First-principles data

| Compound | Space group | System | Theory | Volume per atom [Å³ per atom] | experiment |
|---|---|---|---|---|---|
| MoPt2Se3Te3 | P3m1 | - | SCAN+rVV10 | 24 | - |
| Ti3Te4 | R-3 | -2% biaxial strain in the (0001) plane | PBEsol | 27 | - |
| C2H8MgN2O4S2 | P21/c | at 2 GPa | SevenNet-l3i5+D3(BJ) (machine-learned potential) | 11 | C2H8MgN2O4S2 (P21/c) at ambient pressure: volume = 12.83 Å³/atom (diffraction) |
| C10Br8N2 | P2_1/c | at 3 gigapascals | optPBE-vdW | 18 | - |
| xenon | Im-3m | - | rVV10 | 55 | - |
| Ir5Pd | P-3m1 | - | MACE-MPA-0 (machine-learned potential) | 14 | - |
| Co2WSi3 | P-4m2 | +1.6% isotropic strain within the (001) plane | SOGGA | 13 | - |
| Nb10Mo | C2/m | at 6 gigapascals | PBEsol | 17 | - |
| Y2OsPt3Si4 | P-4m2 | - | HSE06 | 17 | - |
| Ba2Al2O5 | P4/mmm | - | r2SCAN | 13 | - |
| Hf3NbO8 | Cmmm | - | MACE-MPA-0 (machine-learned potential) | 11 | - |
| Zn5STe4 | I-4 | - | PBEsol | 26 | - |